First-principles data

[HSE06] ordered Sb2Se1.5Te1.5 (space group P-1, no. 2) (remark: doubtful: the step to a band edge, which was taken from another method's bands, may not hold here): calculated band gap = 0.00 eV [expt.: Sb2Se1.5Te1.5 (alloy): optical gap = 0.09 eV (optical properties)]
[PBEsol] InSb (indium monoantimonide), thin film exposing the (100) face, ~14 Å thick, outermost Sb replaced by Bi: calculated band gap = 0.00 eV
[WC] Mg2ZnO3 (space group P-3m1, no. 164): calculated band gap = 3.33 eV
[PBE+D2] GeSi5 (space group Imm2, no. 44), (010) surface, 17.4 Å thick hydrogen-passivated film: calculated band gap = 0.81 eV
[PBE] PbSe (lead monoselenide) (space group Cmcm, no. 63): calculated band gap = 0.72 eV [expt.: PbSe (rocksalt, Fm-3m): band gap = 0.18 eV (82 K, optical absorption)]
[GW (G0W0 from PBE)] ordered AlSb0.75As0.25 (space group P-43m, no. 215): calculated band gap = 1.32 eV
[PBEsol] Sc2SeTe2 (space group P-6m2, no. 187): calculated band gap = 0.00 eV
[HSE06@PBE] monoclinic disilver carbonate, (001) surface, 14.8 Å thick layer: calculated band gap = 2.13 eV [expt.: Ag2CO3 (P21/m): optical gap = 2.36 eV (from a Tauc plot for an indirect gap, at an unstated temperature, by diffuse reflectance, on a powder)]
[HSE06@PBE] wurtzite CdTe (space group P63mc), (11-20) surface, 7.0 Å film: calculated band gap = 2.41 eV [expt.: CdTe (wurtzite, P63mc): band gap = 1.53 eV (nanostructure, micro-photoluminescence)]
[HSE06@PBE] ordered Ga0.75Al0.25N (space group P3m1, no. 156), (11-20) surface, 6.3 Å thick layer: calculated band gap = 3.31 eV [expt.: Ga0.75Al0.25N (alloy, P63mc): band gap = 3.95 eV (film, 106 nm, 300 K, spectroscopic ellipsometry)]
[PBEsol] In3AlGaAs5 (space group Cm), (010) surface, 8.4 Å film: calculated band gap = 1.00 eV
[HSE06@PBE] Al3PAs2 (space group Imm2, no. 44): calculated band gap = 2.13 eV
[rev-vdW-DF2] orthorhombic germanium(II) sulfide, freestanding sheet, 3-layer: calculated band gap = 1.32 eV [expt.: GeS (Pnma): band gap = 1.6 eV (nanostructure, 60 layers, absorption edge)]
[PBEsol] β-trisilicon tetranitride: calculated band gap = 4.08 eV [expt.: Si3N4 (amorphous): band gap = 5.0 eV (stoichiometric)]
[LDA] HgSiN2 (space group P3m1), (11-20) surface, 4.7 Å film (remark: doubtful: the cells may differ in a second way, such as a distortion that only some of them made, so their differences needn't come from the stated change): calculated band gap = 0.51 eV
[HSE06] ordered AlAs0.5P0.5 (space group P-4m2, no. 115): calculated band gap = 1.90 eV
[HSE06@PBE] zinc-blende InP (space group F-43m): calculated band gap = 1.11 eV [expt.: band gap = 1.34 eV (zincblende, 300 K, direct)]
[LDA] ilmenite cadmium metastannate, (0001) surface, 4.9 Å thick layer: calculated band gap = 2.03 eV [expt.: bulk CdSnO3 (ilmenite, R-3): band gap = 3.07 eV]
[HSE06@PBE] SnPtS2Se2 (space group P2/m, no. 10): calculated band gap = 0.77 eV
[HSE06+D4] SrCaSbI (space group P4/mmm, no. 123), (110) surface, 6.6 Å thick layer: calculated band gap = 1.46 eV
[HSE03] HfTiO4 (space group I-4m2), (100) surface, 5.9 Å film: calculated band gap = 3.78 eV [expt.: HfTiO4 (orthorhombic, Pbcn): optical gap = 3.42 eV (film, annealed, indirect allowed transition, XPS Hf:Ti 0.38:0.62, optical absorption)]
[r2SCAN] TiMoN2 (space group P6_3/mmc, no. 194), (11-20) surface, 7.2 Å thick layer: calculated band gap = 0.00 eV
[HSEsol] ordered BiSbSe1.5Te1.5 (space group Pm, no. 6): calculated band gap = 0.34 eV
[HSE06@PBE] CsSrCl3 (cesium strontium chloride) (space group Cmcm, no. 63), (110) surface, 8.3 Å thick layer: calculated band gap = 6.11 eV